Simulation summary

Within BLYP, trigonal Cr₆S (P3̄1m, trigonal) is found to have a volume per atom of 13.0 Å3/atom.
tetragonal In₃AuAs₂Te₂ (P4̄m2, tetragonal) (at 2 GPa) was studied in HISS, where its volume per atom equals 29.3 Å3/atom.
cubic TiWTa₂ (Fm3̄m, cubic) was studied in SevenNet-l3i5 (machine-learned potential), where its volume per atom equals 17.3 Å3/atom.
Within MACE-MPA-0+D3(BJ) (machine-learned potential), monoclinic ScK₃Br₆ (C2/m, monoclinic) is found to have a volume per atom of 34.7 Å3/atom.
Within GGA-PBEsol, rhombohedral SnZnPb₂Te₄ (R3m, rhombohedral) is found to have a volume per atom of 30.0 Å3/atom.
Within GGA-PBEsol, zinc-blende ZnS (F4̄3m, cubic) (+0.8% biaxial strain in the (110) plane) is found to have a volume per atom of 19.4 Å3/atom. When unstrained ZnS (F-43m) is measured, the volume is 20.51 Å³/atom (diffraction).
Within GGA-PBEsol, ZrNb5N6 (R32) is found to have a volume per atom of 10.9 Å3/atom.
tetragonal Hg₄PbSe₂Te₃ (I4̄m2, tetragonal) was studied in HISS, where its volume per atom equals 34.4 Å3/atom.
rhombohedral TiSrF₆ (R3̄m, rhombohedral) (-0.75% biaxial strain in the (0001) plane) was studied in MACE-MPA-0 (machine-learned potential), where its volume per atom equals 13.7 Å3/atom.
rhombohedral Hg₃CdS₄ (R3m, rhombohedral) (at 0.5 GPa) was studied in SevenNet-0 (machine-learned potential), where its volume per atom equals 26.6 Å3/atom.
Within HISS, orthorhombic Mo₃Ru₂Nb (Amm2, orthorhombic) is found to have a volume per atom of 15.1 Å3/atom.
Within GGA-PBEsol, InAl3As2Sb2 (R3m) is found to have a volume per atom of 27.3 Å3/atom.
Within PET-OMat-S+D3(BJ) (machine-learned potential), TiO2 (Pmmn) is found to have a volume per atom of 11.3 Å3/atom. Experimentally, TiO2 (P42/mnm) has a volume of 10.41 Å³/atom (diffraction).
monoclinic Al₃CuAg₂ (Pm, monoclinic) was studied in EAM (force field) (remark: doubtful: it relaxed to a cell whose proportions differ from the given one's by over 8%), where its volume per atom equals 16.0 Å3/atom.
Within rigid-ion Morse (force field), orthorhombic TiGeSi₂O₈ (Immm, orthorhombic) is found to have a volume per atom of 9.1 Å3/atom.
Within GGA-PBEsol, rhombohedral Sn₂Pb₃S₂Se₃ (R3m, rhombohedral) (-1% biaxial strain in the (11-20) plane) is found to have a volume per atom of 26.1 Å3/atom.
tetragonal MnSiAl (P4₂/mmc, tetragonal) was studied in GGA-PBEsol, where its volume per atom equals 14.2 Å3/atom.
Within LDA, orthorhombic Al₃B₂As₅ (Imm2, orthorhombic) is found to have a volume per atom of 18.3 Å3/atom.
Within LDA, B2 AlPd (-1.2% biaxial strain in the (001) plane) (remark: doubtful: the k-mesh, or the interpolation on it, may be too coarse) is found to have a volume per atom of 13.7 Å3/atom.
Within GGA-PBEsol, cubic AgTa₃ (Pm3̄n, cubic) is found to have a volume per atom of 17.4 Å3/atom.
Within r²SCAN, cubic Zn₇MgGe₄ (P4̄3m, cubic) is found to have a volume per atom of 18.1 Å3/atom.
Within PET-OMat-S (machine-learned potential), orthorhombic NbTaAsP (Imm2, orthorhombic) is found to have a volume per atom of 16.9 Å3/atom.
Within r2SCAN+rVV10, SnZnSe2 (R3m) is found to have a volume per atom of 27.1 Å3/atom.
trigonal CdCa₂P₂ (P3m1, trigonal) was studied in SCAN, where its volume per atom equals 24.1 Å3/atom. When CdCa2P2 (Cmc21) is measured, the volume is 23.95 Å³/atom (296 K, diffraction).